DFT results

HfZrCu2Si4 (P4mm) by PET-OMat-S (machine-learned potential) (remark: without LO-TO splitting) → highest zone-center phonon 349 cm⁻¹
Ca2H3PO6 (P-62m) by r2SCAN+D3(BJ)-ATM (remark: without LO-TO splitting) → highest zone-center phonon 3875 cm⁻¹
PdSSe (P21/c, #14), uniaxial [001] strain of +1% by r2SCAN+rVV10 (remark: without LO-TO splitting) → highest zone-center phonon 446 cm⁻¹
CO6Si2 (C2, #5) by MACE-MPA-0 (machine-learned potential) (remark: without LO-TO splitting) → highest zone-center phonon 1141 cm⁻¹
tetradymite-type Sb2SeTe2 (R-3m), +1.6% biaxial strain in the (0001) plane, other dimensions held by PBE+D3(BJ) (remark: without LO-TO splitting) → highest zone-center phonon 175 cm⁻¹; vs measured: unstrained Sb2SeTe2 (rhombohedral tetradymite-type, R-3m): highest zone-centre phonon 168 cm⁻¹ (300 K, polarised micro-Raman)
LaSO (Cmce), +1.5% uniaxial strain along [100], other dimensions held by MACE-MPA-0 (machine-learned potential) (remark: without LO-TO splitting) → highest zone-center phonon 463 cm⁻¹; vs measured: unstrained LaSO (Cmce): highest zone-centre phonon 498 cm⁻¹ (powder, Raman)
titanium nitride, under biaxial strain of +1% in the (110) plane by PBEsol (remark: without LO-TO splitting) → highest zone-center phonon 528 cm⁻¹
ordered Ge0.25Si0.75 (R-3m, #166) by LDA (remark: without LO-TO splitting) → highest zone-center phonon 526 cm⁻¹; vs measured: Ge0.25Si0.75 (diamond-type random alloy, Fd-3m): highest zone-centre phonon 502 cm⁻¹ (film, 300 K, Raman scattering)
BInP2 (P3m1, #156) by PET-MAD-S 1.6 (machine-learned potential) (remark: without LO-TO splitting) → highest zone-center phonon 708 cm⁻¹
S2Se2SnTi (P3m1, #156) by rVV10 (remark: without LO-TO splitting) → highest zone-center phonon 319 cm⁻¹
AuGaTe2 (C2/m, #12) by MACE-MPA-0 (machine-learned potential) (remark: without LO-TO splitting) → highest zone-center phonon 116 cm⁻¹
ordered InP0.4Sb0.6 (I-4m2, #119) by SevenNet-0 (machine-learned potential) (remark: without LO-TO splitting) → highest zone-center phonon 267 cm⁻¹
ordered In0.5Ga0.5N (P3m1, #156), uniaxial [0001] strain of -1.2% by GFN1-xTB (tight binding) (remark: without LO-TO splitting) → highest zone-center phonon 473 cm⁻¹
AsIn3NP (Imm2, #44) by r2SCAN (remark: without LO-TO splitting) → highest zone-center phonon 409 cm⁻¹
Cd4HfO8Sn (P2/m, #10) by MACE-MPA-0 (machine-learned potential) (remark: without LO-TO splitting) → highest zone-center phonon 618 cm⁻¹
Ag2AlCu (I-4m2, #119) by PBEsol (remark: without LO-TO splitting) → highest zone-center phonon 232 cm⁻¹
Al2BaO6Ti (R32, #155) by MACE-MPA-0+D3(BJ) (machine-learned potential) (remark: without LO-TO splitting) → highest zone-center phonon 787 cm⁻¹
wurtzite mercury selenide, using the CdSe cell parameters by r2SCAN (remark: without LO-TO splitting) → highest zone-center phonon 183 cm⁻¹; vs measured: unstrained HgSe (F-43m): highest zone-centre phonon 133 cm⁻¹ (90 K, Raman scattering)
B2 ruthenium aluminide by r2SCAN+rVV10 (remark: without LO-TO splitting) → highest zone-center phonon 328 cm⁻¹
FePtPdNi (Pmmm) by PBE (remark: without LO-TO splitting) → highest zone-center phonon 221 cm⁻¹
AlGaNP (Pmm2, #25) by SevenNet-0 (machine-learned potential) (remark: without LO-TO splitting) → highest zone-center phonon 527 cm⁻¹
Au2Pb (Fd-3m, #227), under biaxial strain of +1.2% in the (110) plane by EAM (force field) (remark: without LO-TO splitting) → highest zone-center phonon 125 cm⁻¹
InO7ScSi2 (C2, #5) by MACE-MPA-0 (machine-learned potential) (remark: without LO-TO splitting) → highest zone-center phonon 1083 cm⁻¹
HfNbO8Zr2 (Pmm2, #25) by MACE-MPA-0 (machine-learned potential) (remark: without LO-TO splitting) → highest zone-center phonon 646 cm⁻¹
CdMg3S3Se3Zn2 (P31m, #157), uniaxial [0001] strain of +2.4% by PBEsol (remark: without LO-TO splitting) → highest zone-center phonon 337 cm⁻¹
CaMg2Bi2 (P-3m1), +3% uniaxial strain along [0001], other dimensions held by r2SCAN (remark: without LO-TO splitting) → highest zone-center phonon 232 cm⁻¹
PbFCl-type ClFSr by PBE (remark: without LO-TO splitting) → highest zone-center phonon 295 cm⁻¹
Hf2KO6Y (P4/mmm, #123) by MACE-MPA-0 (machine-learned potential) (remark: without LO-TO splitting) → highest zone-center phonon 813 cm⁻¹
bismuth bromide, sheet by PBE (remark: without LO-TO splitting) → highest zone-center phonon 175 cm⁻¹
yttrium orthoaluminate (I4/mcm, #140) by SevenNet-l3i5 (machine-learned potential) (remark: without LO-TO splitting) → highest zone-center phonon 744 cm⁻¹
YInN2 (I41/amd) by PBE (remark: without LO-TO splitting) → highest zone-center phonon 478 cm⁻¹
BiCrO3 (P4mm) by MACE-MPA-0 (machine-learned potential) (remark: not the ground state; without LO-TO splitting) → highest zone-center phonon 612 cm⁻¹